Computed values

| Compound | Space group | experiment | Method | Remark | Result |
|---|---|---|---|---|---|
| Cs2BaSn2Te4 | No. 12 | - | hybrid DFT (HSE06) | - | lowest zone-centre optic mode frequency (negative when imaginary) 30.34 cm⁻¹ |
| ZnCd2Al3Bi3Te3 | No. 8 | - | DFT (LDA) | doubtful: the gap is so narrow that the bands may be crossed or inverted | theoretical minimum direct energy gap 0.105 eV |
| CuGePS | R3m | - | PET-OMAD-S (machine-learned potential) | without LO-TO splitting | highest phonon wavenumber at q = 0 (without LO–TO splitting) 398 cm⁻¹ |
| NaCaAt3 | No. 194 | - | DFT-PBEsol | - | volume 45.6 Å³/atom |
| rutile (titanium(IV) oxide) | - | volume 10.41 Å³/atom (diffraction) | DFT (LDA) | - | volume 10.1 Å³/atom |
| Zr2CrPt | Cmmm | - | DFT (r2SCAN) | - | near-Fermi-level density of states (DOS, window half-width ≈ 0.4 eV) 0.750 states/eV per atom; spin polarization around the Fermi energy -39.45 %; max. atomic spin moment m_s 1.463 Bohr magnetons |
| ditungsten nitride (W2N) | No. 59 | - | DFT (LDA) | - | volume 11.8 Å³/atom |
| CdHg2ZnTe4 | No. 8 | - | DFT-PBEsol | - | enthalpy of formation -0.26 eV/atom |